{"compound": "BaZn2O3", "space_group": "Immm", "system": "neutral Zn vacancy", "method": "r2SCAN+rVV10", "change in total supercell magnetisation on introducing a vacancy [μ_B]": 0.00}
{"compound": "HfZnAl intermetallic", "space_group": "#74", "system": "(112) facet", "method": "GGA-PBEsol", "surface energy per unit area [J m-2]": 1.95}
{"compound": "YTiPt6", "space_group": "P4/mmm", "method": "r²SCAN", "formation enthalpy [eV atom⁻¹]": -1.00}
{"compound": "hafnium vanadium carbide Hf2V2C3", "space_group": "#12", "method": "r²SCAN", "elongation of the equilibrium morphology": 1.06, "flatness of the minimum-surface-energy crystal shape": 1.03, "fraction of the Wulff shape covered by the predominant {hkl} family [%]": 64, "mean specific surface energy of the Wulff polyhedron [J m-2]": 2.23, "formation energy ΔEf for a 5 nm crystallite [eV atom⁻¹]": -0.599, "sphericity Ψ of the equilibrium particle shape": 0.84}
{"compound": "Ag16BiCu8P7S32", "space_group": "#82", "method": "r2SCANh", "formation enthalpy [eV atom⁻¹]": -0.30}
{"compound": "alpha′-Ag3In", "space_group": "Pm-3m", "method": "r²SCAN", "mass density [g/cm³]": 9.90, "decomposition energy ΔEd (compound minus competing phases) [meV/atom]": 13, "cohesive energy Ec [eV atom⁻¹]": 2.79, "density of states at the Fermi level [per eV per atom]": 0.29}
{"compound": "CrHf15N8", "space_group": "Imm2", "method": "r²SCAN", "maximum magnetic moment on an individual atom [μ_B]": 2.45, "net magnetization [T]": 0.00, "magnitude of the spin polarization at the Fermi level [%]": 0.00, "energetic preference for ferromagnetism over the lowest-lying alternative ordering [meV per magnetic atom]": -23}
{"compound": "cerium zinc germanide CeZnGe", "space_group": "#194", "method": "r²SCAN", "remark": "the magnetic order is undecided", "maximum magnetic moment on an individual atom [μ_B]": 1.05, "net magnetization [T]": 0.00, "magnitude of the spin polarization at the Fermi level [%]": 0.00, "energetic preference for ferromagnetism over the lowest-lying alternative ordering [meV per magnetic atom]": 0.0}
{"compound": "ordered SbTe0.5S2.5", "space_group": "#59", "method": "r2SCAN+rVV10", "mass density [g/cm³]": 4.16, "decomposition energy ΔEd (compound minus competing phases) [meV/atom]": 77, "cohesive energy Ec [eV atom⁻¹]": 3.06}
{"compound": "manganese cobalt boride MnCo3B4", "space_group": "#11", "method": "r²SCAN", "maximum magnetic moment on an individual atom [μ_B]": 2.07, "net magnetization [T]": 0.00, "magnitude of the spin polarization at the Fermi level [%]": 0.00, "energetic preference for ferromagnetism over the lowest-lying alternative ordering [meV per magnetic atom]": -24, "experiment": "Co0.75Mn0.25B (alloy, Pnma): saturation moment per atom 0.2646 μB (VSM)"}
{"compound": "NaCl-type BaTe", "method": "HSE06", "calculated smallest direct gap [eV]": 2.72, "calculated band gap with SOC [eV]": 2.02}
{"compound": "rutile GeO2", "method": "r²SCAN", "calculated electronic band gap [eV]": 2.40, "experiment": "band gap 4.68 eV (rutile)"}
{"compound": "CaMg8 intermetallic", "space_group": "#139", "method": "r²SCAN", "mass density [g/cm³]": 1.77, "decomposition energy ΔEd (compound minus competing phases) [meV/atom]": 41, "cohesive energy Ec [eV atom⁻¹]": 1.76, "density of states at the Fermi level [per eV per atom]": 0.47}
{"compound": "zinc technetium oxide Zn15TcO16", "space_group": "#8", "system": "(010) facet", "method": "r²SCAN", "surface energy per unit area [J m-2]": 1.06}
{"compound": "barium gallium nitride Ba2GaN", "space_group": "#62", "system": "(210) facet", "method": "r²SCAN", "surface energy per unit area [J m-2]": 0.42}
{"compound": "(110)-oriented MgNiSiO4 surface", "space_group": "#74", "method": "r2SCAN+U", "surface energy per unit area [J m-2]": 1.85}
{"compound": "CaPdZn intermetallic", "space_group": "#62", "method": "r²SCAN", "mean atomic volume [Å³/atom]": 19.9}
{"compound": "lead cadmium zinc selenide PbCd12Zn3Se16", "space_group": "#217", "method": "r2SCAN+rVV10", "mass density [g/cm³]": 5.65, "decomposition energy ΔEd (compound minus competing phases) [meV/atom]": 32, "cohesive energy Ec [eV atom⁻¹]": 2.81}
{"compound": "scandium selenide Sc5Se2", "space_group": "#15", "method": "r2SCAN+rVV10", "elongation of the equilibrium morphology": 1.1, "flatness of the minimum-surface-energy crystal shape": 1.033, "fraction of the Wulff shape covered by the predominant {hkl} family [%]": 14, "mean specific surface energy of the Wulff polyhedron [J m-2]": 1.21, "formation energy ΔEf for a 5 nm crystallite [eV atom⁻¹]": -0.785, "sphericity Ψ of the equilibrium particle shape": 0.96}
{"compound": "LuBi2O4Cl", "space_group": "#123", "method": "r2SCAN+D4", "shear modulus [GPa]": 45, "E-modulus [GPa]": 115}
{"compound": "Ba8Nb7ReO28", "space_group": "Cm", "method": "HSE06", "calculated electronic band gap [eV]": 2.64}
{"compound": "calcium titanium oxide Ca2TiO4", "space_group": "#55", "method": "HSE06", "calculated smallest direct gap [eV]": 4.41, "mass density [g/cm³]": 3.77, "decomposition energy ΔEd (compound minus competing phases) [meV/atom]": 73}
{"compound": "ZrSi2O6", "space_group": "C2/c", "method": "HSE06", "calculated smallest direct gap [eV]": 6.96, "mass density [g/cm³]": 3.49, "decomposition energy ΔEd (compound minus competing phases) [meV/atom]": 48}
{"compound": "MnTh4O4Se5", "space_group": "I4/mmm", "method": "r²SCAN", "shear modulus [GPa]": 52, "E-modulus [GPa]": 134}